Calculations on RuIr3O8 (space group R-3) with HSE06 (remark: doubtful: it includes the strain energy of another functional's geometry) yield a formation energy of -0.69 eV atom⁻¹.

Calculations on CoBi2O6 (space group P-31m) (+0.8% [0001] uniaxial strain) with LDA+U yield a DOS within ~0.2 eV of EF of 0.185 states/eV per atom, a DOS spin polarization near EF of -93.59 % and a largest on-site spin moment of 2.668 μ_B.

With HSE06, we obtain for ordered In0.6Ga0.4P0.4As0.6 (space group R3m) an electron band mass of 0.06 m_0.

Calculations on CoSn (space group P6_3/mmc) with HSE06 yield a formation energy of 0.32 eV atom⁻¹. In the lab, CoSn (P6/mmm) shows a formation enthalpy of -7 kcal/mol, or -0.152 eV/atom (298 K).

With PBEsol, we obtain for Sr2CuAgAl4Si2 (space group C2) (remark: doubtful: it relaxed to a cell whose proportions differ from the given one's by over 8%) a bulk modulus of 73 GPa.

With r2SCAN+D3(BJ), we obtain for SrZrO3 (space group R-3c) a lowest optical phonon frequency at Γ (imaginary shown as negative) of -41.11 cm^-1, a one-third of the trace of the high-frequency dielectric tensor of 4.239, a n∞ (orientational average) of 2.059 and a Δn (ne − no) of -0.030.

Calculations on TiNbRh4Al2 (space group Pmm2) with PBEsol yield a Hill-averaged shear modulus GH of 69.30 GPa, a Young's modulus (Voigt–Reuss–Hill average) of 186.1 GPa, a Poisson's ratio (Hill) of 0.342, a polycrystalline longitudinal sound velocity of 5.760 km s⁻¹, a transverse acoustic velocity vT in polycrystalline form of 2.820 km s⁻¹ and a Debye temperature (elastic) of 387.2 K.

Calculations on LaLuSi2O7 (space group C2) with PBEsol yield a Hill-averaged shear modulus GH of 49.88 GPa, a Young's modulus (Voigt–Reuss–Hill average) of 132.8 GPa, a Poisson's ratio (Hill) of 0.332, a polycrystalline longitudinal sound velocity of 6.027 km s⁻¹ and a transverse acoustic velocity vT in polycrystalline form of 3.025 km s⁻¹.

With LDA, we obtain for C49-TiSi2 (+1.5% [001] uniaxial strain) a mean atomic volume of 13.8 Å³ per atom. In experiments on unstrained TiSi2 (Fddd), the volume is 14.14 Å³/atom (diffraction).

With PBEsol, we obtain for Sr2Nb2O7 (space group C2/m) a formation energy of -2.94 eV atom⁻¹.

Calculations on Ba3SiS4O (space group R3m) (constrained to the Ba3GeS4O lattice) with HSE06 (remark: without LO-TO splitting) yield a highest Γ-point phonon frequency of 892 cm^-1.

Calculations on Al2SiO5 (space group Cmcm) (on the lattice of Al2TiO5) with PBEsol yield a lowest optical phonon frequency at Γ (imaginary shown as negative) of 125.9 cm^-1, a one-third of the trace of the high-frequency dielectric tensor of 3.261 and a n∞ (orientational average) of 1.806. In the lab, unstrained Al2SiO5 (fibrolite (sillimanite), Pnma) shows a refractive index of 1.665 (at 589 nm, mean of principal indices).

With sX-LDA, we obtain for Sr2Mn2OTe2F2 (space group I4/mmm) (-1.5% [110] uniaxial strain) a calculated smallest direct gap of 2.727 eV and a largest on-site spin moment of 4.659 μ_B.

Calculations on Pb3ZnSTe3 (space group R3m) with PBEsol yield a mean atomic volume of 35.2 Å³ per atom.

With PBEsol, we obtain for Tl2PbI4 (space group C2/m) a mean atomic volume of 40.8 Å³ per atom.

Calculations on YNiAs (space group P-6m2) with PBEsol yield a formation energy of -1.11 eV atom⁻¹.

Calculations on AgInTe2O8 (space group C2/m) (biaxially strained by +3% in the (001) plane, cell otherwise fixed) with HSE06 yield a calculated bandgap energy of 2.04 eV.

With PBEsol, we obtain for B2AsN (space group P-4m2) ((001) plane strained biaxially by +1%) (remark: without LO-TO splitting) a highest Γ-point phonon frequency of 829 cm^-1.

With HSE06, we obtain for LaCN2Br (space group P2_1/m) a calculated bandgap energy of 4.58 eV.

With r²SCAN, we obtain for CdZnS2 (space group P3m1) (+2% biaxial strain in the (0001) plane, other dimensions held) an E_strained − E_unstrained of 7.201 meV atom⁻¹ and a mean biaxial stress (tension positive) of 2.679 GPa.

With LDA, we obtain for MgSc2SiO6 (space group R3) a mean atomic volume of 9.7 Å³ per atom.

With PBEsol+SOC, we obtain for NaCl-type GaP a calculated bandgap energy of 0.00 eV. Measurements on GaP (phase not stated) find a band gap of 2.26 eV (near room temperature).

With mBJ, we obtain for K3InI4 (space group I4/mmm) (+2% [100] uniaxial strain) a calculated smallest direct gap of 2.818 eV.

With DSH, we obtain for ordered Cd0.2Zn0.8S0.4Se0.6 (space group R3m) a calculated bandgap energy of 2.85 eV.

With PBEsol, we obtain for YNiGe (space group P4/nmm) a resistivity ρ at 300 K of 76.8 μΩ-cm.

With LDA, we obtain for BaAg2Sn3 (space group P6/mmm) (remark: doubtful) a DOS within ~0.2 eV of EF of 0.404 states/eV per atom.

With HSE12s+SOC, we obtain for ordered Ga0.75Al0.25As0.5Sb0.5 (space group R3m) (remark: doubtful: the gap is so narrow that the bands may be crossed or inverted) a calculated bandgap energy of 0.14 eV.

With PET-OMat-S (machine-learned potential), we obtain for LaMgNi2Ga2 (space group P-3m1) (P = 3 GPa) a mean atomic volume of 17.7 Å³ per atom.

Calculations on Mg2ZrN2 (space group P-3m1) (-3% uniaxial strain along [0001]) with MN15-L yield a DOS within ~0.2 eV of EF of 0.222 states/eV per atom.

With AM05, we obtain for ordered MgSi0.5Ge0.5Sb2 (space group I-4) a directional harmonic mean hole mass ⟨1/mh*⟩⁻¹ of 0.120 m_0, a Hill-averaged shear modulus GH of 19.00 GPa, a Young's modulus (Voigt–Reuss–Hill average) of 49.79 GPa, a maximum zone-centre vibrational frequency of the computational cell of 329.0 cm^-1, an alloy formation enthalpy from the I-42d parent compounds MgGeSb2 and MgSiSb2 of -0.456 meV atom⁻¹ and a Poisson's ratio (Hill) of 0.310.

With PBEsol, we obtain for Y2ScPt6Pd3 (space group C2/m) ((010) plane strained biaxially by -1.5%) a DOS within ~0.4 eV of EF of 0.669 states/eV per atom, an E_strained − E_unstrained of 7.773 meV atom⁻¹ and a mean biaxial stress (tension positive) of -5.159 GPa.

Calculations on Ni5Sn (space group Cmmm) with optB86b-vdW yield a net magnetic moment μ of 0.12 μB per atom.